Simulation summary

BaSnP2O8 (space group P-3m1) was studied in DFT-PBEsol, where its volume equals 14.8 Å³/atom. Measurements on BaSnP2O8 (C2/m) find a volume of 14.13 Å³/atom (293 K, diffraction). Hf3ZrO8 (space group Amm2) (+0.8% uniaxial strain along [100]) was studied in optB88-vdW, where its volume equals 11.1 Å³/atom. TaW2Mo3 (space group Pm) (under uniaxial strain of +0.75% in the [100] direction) was studied in EAM (force field), where its volume equals 16.1 Å³/atom. Within DFT-r2SCAN, tetragonal PTO (remark: doubtful: it includes the strain energy of another functional's geometry) is found to have an energy of formation of -2.60 eV/atom. When it is measured, the formation enthalpy is -1198.7 kJ/mol (macedonite, 298.15 K). Within DFT-PBEsol, MgAl2CGe (space group P3m1) (at 4.5 gigapascals) is found to have a volume of 14.7 Å³/atom. Hf2TaNbC4 (space group P2/m) was studied in DFT-PBEsol, where its density of states within about 0.4 eV of the Fermi level equals 0.288 states/eV per atom. CuAu-ordered GaP0.5As0.5 (space group P-4m2) was studied in DFT-r2SCAN, where its energy of formation equals -0.48 eV/atom. Sr2PbTiO6 (space group P4mm) was studied in DFT-PBE, where its hole mass (harmonic mean over directions) equals 1.550 m_e. CuPt-ordered Ga2AsSb (space group R3m) was studied in DFT-PBE (remark: doubtful), where its density of states within about 0.2 eV of the Fermi level equals 0.036 states/eV per atom. Within rev-vdW-DF2, Ge4S2SeTe (space group Pm) (biaxial ε_∥ = +2%, (001) plane) is found to have a mean electron mass of 0.18 m_e. NaTiO2 (space group R-3m) (with the lattice vectors of NaScO2) was studied in MACE-MPA-0 (machine-learned potential) (remark: without LO-TO splitting), where its top optical phonon equals 446 cm-1. Within DFT-PBEsol, TaRe (space group Cmmm) is found to have a computed band gap of 0.00 eV.